First-principles data

Q: What does PBEsol give for InGaCuO<sub>4</sub> (space group R3m, #160)?
A: The density of states within about 0.2 eV of the Fermi level is 0.316 states/eV per atom, the spin polarisation near the Fermi level is -85.63 % and the largest spin moment on one atom is 0.615 μB.

Task: estimate the PBE result for SnC<sub>3</sub> (space group P-4m2, #115).
Answer: shear modulus (Hill average) 125.7 GPa, Young's modulus (Hill average) 310.9 GPa, elastic constant C11 386.3 GPa, elastic constant C12 46.74 GPa and elastic constant C13 115.0 GPa

Task: estimate the LDA result for tin dioxide (space group P3<sub>2</sub>21, #154).
Answer: volume 14 Å³/atom
Experimentally, SnO2 (P42/mnm) has a volume of 11.92 Å³/atom (diffraction).

Task: estimate the PBE result for Si<sub>2</sub>GeSn (space group P3m1, #156) (+1.2% (10-10) biaxial strain).
Answer: lattice constant c 13.72 Å, density 4.051 g/cm³, mean distance to the nearest neighbour 2.475 Å, shortest distance from Si to its first shell of neighbours 2.400 Å, longest distance from Si to its first shell of neighbours 2.582 Å and strain normal to the (10-10) plane -0.568 %